Formula; Symmetry; Case; Method; Volume [Å³ per atom]; measured
NbMnSb; P4/nmm; -; r²SCAN; 17; -
RhNiAl₂; Fm3̄m; -; r²SCAN; 13; -
high quartz (silica); -; +0.8% uniaxial strain along [0001]; GGA-PBEsol; 14; unstrained SiO2 (P6222): volume 13.23 Å³/atom (diffraction)
AuZnAs; P4̄3m; -; MACE-MPA-0 (machine-learned potential); 20; -